First-principles data

DFT-HSE06 gives triclinic Li$_2$C$_2$O$_4$·8H$_2$O (P$\bar{1}$, #2) a calculated least direct gap of 5.38 eV.
DFT-r2SCAN predicts that trigonal AlNiMn$_6$Hf$_2$Sc$_2$ (P$\bar{3}$m1, #164) has a formation energy of -0.24 eV/atom.
r²SCAN+U gives tetragonal MoMnO$_4$ (I4$_1$md, #109) a largest atomic moment of 3.48 μB, a magnetisation of 0.90 T, a size of the spin polarisation at Fermi level of 100 % and a lead of parallel spins over the best other order of 24 meV per magnetic atom.
PBEsol+DMFT at 600 K, paramagnetic predicts that Gd5Ru2O12 (C2/m) (double counting: following, bands: pbesol, kelvin: 600) has a gap of the paramagnet by DMFT of 0.0 eV, a paramagnet's largest lasting local moment along one axis by DMFT of 1.89 μB and a largest instantaneous local moment along one axis by DMFT of 2.29 μB.
r²SCAN+rVV10 predicts that rhombohedral MoCrGaTe$_4$ (R3m, #160) has a density of 6.64 g/cm³, an energy above competing phases of 75 meV/atom, a cohesive energy of 3.57 eV/atom and a states at Fermi level of 0.25 per eV per atom.
DFT-r2SCAN gives cubic Al$_2$PdFe (Pm$\bar{3}$m, #221) (remark: the magnetic order is undecided) a magnetic moment of 0.10 μB/atom.
DFT-r2SCAN gives monoclinic Ga$_3$YGe (P2$_1$/m, #11) a formation energy of -0.45 eV/atom.
Measurements on Ca2Sb2O7 (Fd-3m) find a volume of 12.27 Å³/atom (diffraction). DFT-r2SCAN gives Ca2Sb2O7 (Fd-3m) a volume of 12.6 Å³/atom.
r²SCAN+DMFT at 600 K with a fixed double counting, paramagnetic gives FeB3 (P21/m) a paramagnet's gap by DMFT of 0.0 eV, a largest instantaneous local moment along one axis by DMFT of 1.66 μB and a paramagnet's largest lasting local moment along one axis by DMFT of 0.32 μB.
Measurements on FeSiP3O11 (R-3c) find a volume of 12.10 Å³/atom (diffraction). r²SCAN+U gives rhombohedral FeSiP$_3$O$_{11}$ (R$\bar{3}$c, #167) a volume of 12.3 Å³/atom.
DFT-r2SCAN gives MgInSiN3 (C2221) a density of 4.80 g/cm³, an energy above competing phases of 98 meV/atom and a cohesive energy of 4.70 eV/atom.
r²SCAN+U predicts that Cu4FeGa3Rh2O11 (P3m1) has a density of 6.33 g/cm³ and an energy above competing phases of 37 meV/atom.
r²SCAN+DMFT at 600 K with a fixed double counting, paramagnetic predicts that Fe6Al2C (Fm-3m) (double counting: fixed, bands: r2scan, kelvin: 600) has a paramagnet's gap by DMFT of 0.0 eV, a paramagnet's largest lasting local moment along one axis by DMFT of 0.94 μB and a largest instantaneous local moment along one axis by DMFT of 1.96 μB.
DFT-r2SCAN gives the (150) surface of CuZnGaS3 (C2221) a surface energy of 0.67 J/m2.
DFT-r2SCAN gives triclinic Si$_3$B$_4$ (P$\bar{1}$, #2) a volume of 12.7 Å³/atom.
DFT-r2SCAN gives tetragonal Be$_3$SiB$_2$ (P4$_2$/nmc, #137) a magnetic moment of 0.00 μB/atom.
DFT-r2SCAN predicts that an orthorhombic Al$_2$Ir$_4$FeB(017) slab (Amm2, #38) has a surface energy of 1.83 J/m2.
r²SCAN+rVV10 predicts that WSe5 (R3m) has a density of 7.17 g/cm³, an energy above competing phases of 182 meV/atom and a cohesive energy of 3.78 eV/atom.
r²SCAN+rVV10 predicts that monoclinic Ga$_2$Ni$_3$Sb$_4$ (C2/m, #12) has a formation energy of -0.24 eV/atom.
r²SCAN+rVV10 predicts that cubic Sr$_8$ON$_4$ (F$\bar{4}$3m, #216) has a magnetic moment of 0.00 μB/atom.
DFT-r2SCAN gives Cr7N (I4/mmm) a magnetic moment of 0.00 μB/atom.
DFT (LDA) gives PrCo2As2 (I4/mmm) (compare: mixture) (remark: 4f moments left out) a largest moment on an atom in LDA of 0.69 μB.
diffusion Monte Carlo on cohesion (with LDA's fixed nodes, against r²SCAN+rVV10) gives orthorhombic ZrSc$_3$O$_5$N (I2$_1$2$_1$2$_1$, #24) a correction by diffusion Monte Carlo to the cohesive energy of -0.15 eV per atom.
DFT-r2SCAN gives monoclinic CrVNb$_2$As$_4$ (P2/m, #10) (remark: the magnetic order is undecided) a magnetic moment of 0.13 μB/atom.